compound	symmetry	lab value	functional	mean atomic volume [Å3/atom]
CsBa$_2$Cr$_2$F$_{11}$	I4/mmm	volume = 17.24 Å³/atom (293 K, diffraction)	r2SCAN+U	17.2
Zr2MoO6	P-1	-	r2SCAN+U	11.4
Fe$_{14}$AlGe	Cmmm	-	r²SCAN	11.9
V$_4$O$_7$F$_5$	P1	-	r2SCAN+U	12.5
trigonal GeSb$_4$Te$_7$	-	-	vdW-DF-cx	30.8
Sr$_2$Zn$_3$Sn$_6$	Cmcm	-	HSEsol	25.1
Sr$_2$GaNbO$_6$	I4/m	-	r²SCAN	12.3
monoclinic Sr2ScRuO6	C2/m, monoclinic	-	HSE06	12.6